DFT results

We ran rev-vdW-DF2 on Ni₃PdGeSi₃ (Pm, monoclinic) (remark: doubtful: it includes the strain energy of another functional's geometry) and found that its heat of formation is -0.4 eV/atom.

When ZnCd2WN4 (Pc) (-1.5% biaxial strain in the (001) plane) is calculated with DFT (PBE), the electron band mass is 0.78 m_e.

When TaMoS₄ (P6̄m2, hexagonal) is calculated with DFT (r2SCAN), the theoretical VBM–CBM gap is 0.0 eV.

We ran DFT (LDA) on Pb₂Si (Imm2, orthorhombic) (-0.75% uniaxial strain along [100]) and found that its density of states within about 0.2 eV of the Fermi energy is 0.202 states/eV per atom, its elastic strain energy is 0.261 meV per atom and its applied uniaxial stress (σ > 0 for tension) is -0.256 GPa.

When La2Ni2In (P4/mbm) is calculated with DFT (r2SCAN), the density of states within about 0.2 eV of the Fermi energy is 0.658 states/eV per atom.

When jadeite (AlNaSi₂O₆) (C2/c, monoclinic) is calculated with DFT (PBE), the orientationally averaged effective hole mass (harmonic average) is 2.703 m_e.

In experiments on unstrained SiC (α, P63mc), the electron mass is 0.6 m_e (averaged effective mass). When 19H-silicon carbide (+1.2% biaxial strain in the (0001) plane) is calculated with DFT (PBE), the electron band mass is 0.40 m_e.

We ran PBE+U on CoTl₂AgF₆ (C2/m, monoclinic) and found that its heat of formation is -2.0 eV/atom.

When AlInP₂ (P3m1, trigonal) is calculated with DFT (PBEsol), the second-order elastic constant C13 is 40.99 GPa, the second-order elastic constant C33 is 153.1 GPa, the second-order elastic constant C44 is 30.22 GPa, the Voigt-Reuss-Hill Poisson ratio ν_VRH is 0.290, the Vickers hardness (empirical model) is 5.583 GPa and the polycrystalline P-wave velocity is 5.808 km/s.

When CsCl-type rhodium aluminide is calculated with DFT (PBEsol), the second-order elastic constant C44 is 120.3 GPa, the Voigt-Reuss-Hill Poisson ratio ν_VRH is 0.297, the polycrystalline P-wave velocity is 6.504 km/s, the polycrystalline transverse sound velocity is 3.497 km/s and the elastic Debye temperature θD is 492.7 K.

Experiment gives Ti (P63/mmc) a shear modulus of 46 GPa (ultrasonic pulse-echo). Experiment gives Ti (hcp, P63/mmc) a Young's modulus of 116 GPa and a Poisson's ratio of 0.321. We ran EAM (force field) on fcc titanium and found that its arithmetic mean of the Voigt and Reuss shear moduli is 34.03 GPa, its VRH Young's modulus is 91.55 GPa, its second-order elastic constant C11 is 119.9 GPa, its second-order elastic constant C12 is 87.83 GPa, its second-order elastic constant C44 is 56.00 GPa and its Voigt-Reuss-Hill Poisson ratio ν_VRH is 0.345.

We ran DFT (LDA) on PdRhFe₂ (P4/mmm, tetragonal) (remark: not the ground state) and found that its net spin moment is 1.7 μB per atom.

When NbAs (I41md) (on the lattice of NbP) is calculated with PET-MAD-S 1.6 (machine-learned potential), the arithmetic mean of the Voigt and Reuss shear moduli is 112.5 GPa, the VRH Young's modulus is 290.0 GPa, the second-order elastic constant C11 is 366.9 GPa, the second-order elastic constant C12 is 218.6 GPa, the second-order elastic constant C13 is 167.7 GPa and the second-order elastic constant C33 is 272.0 GPa.

When α-nickel(II) sulfide is calculated with DFT (PBE), the density of states within about 0.2 eV of the Fermi energy is 0.626 states/eV per atom and the average Fermi velocity is 3.529 10⁵ m/s.

When L10 AuAg (P4/mmm, tetragonal) (+2% uniaxial strain along [100]) is calculated with DFT (r2SCAN), the theoretical VBM–CBM gap is 0.0 eV.

When TiTaW2Mo4 (P4/mmm) is calculated with DFT (PBEsol), the lowest Γ-point phonon frequency excluding acoustic modes (imaginary reported as negative) is 119.4 cm-1.

As measured, SnO2 (P42/mnm) at ambient pressure has a density of 6.99 g/cm³. When pyrite-type tin dioxide (Pa3̄, cubic) (at 2 GPa) is calculated with DFT (PBE), the unit-cell parameter a is 5.140 Å, the crystal density is 7.373 g/cc, the mean nearest-neighbour (NN) spacing is 2.099 Å, the shortest O–neighbor distance in the first coordination shell is 2.099 Å, the d_max from O to its first coordination shell is 2.099 Å and the relative change in volume ΔV/V0 is -0.995 %.

We ran HSE06@PBE on a nanosheet of MoWSe₄ (+2.4% uniaxial strain along a shortest lattice vector, other dimensions held) and found that its theoretical lowest direct bandgap is 1.979 eV.

We ran MACE-MPA-0 (machine-learned potential) on PbBaSO₆ (F4̄3m, cubic) and found that its polycrystalline P-wave velocity is 3.124 km/s, its polycrystalline transverse sound velocity is 1.652 km/s and its elastic Debye temperature θD is 214.8 K.

We ran DFT (LDA) on WSSe (R3m, rhombohedral) and found that its heat of formation is -0.8 eV/atom.

We ran DFT (PBEsol) on AlInPAs (Pmm2, orthorhombic) (-1.5% biaxial strain in the (001) plane) and found that its lowest Γ-point phonon frequency excluding acoustic modes (imaginary reported as negative) is 73.66 cm-1.

We ran PBE+D3(BJ) on GaCuSTe (I2₁2₁2₁, orthorhombic) (-2.4% biaxial strain in the (010) plane) (remark: doubtful: the gap is so narrow that the bands may be inverted) and found that its orientationally averaged effective hole mass (harmonic average) is 0.132 m_e.

When a nanosheet of InSbSeTe₂ (on the lattice of BiSbSeTe2) is calculated with WC, the theoretical lowest direct bandgap is 0.618 eV.

When NbTi (R3̄m, rhombohedral) is calculated with PET-MAD-S 1.6 (machine-learned potential), the relative energy E_rel (reference: Cmmm ordering) is 11.51 meV per atom.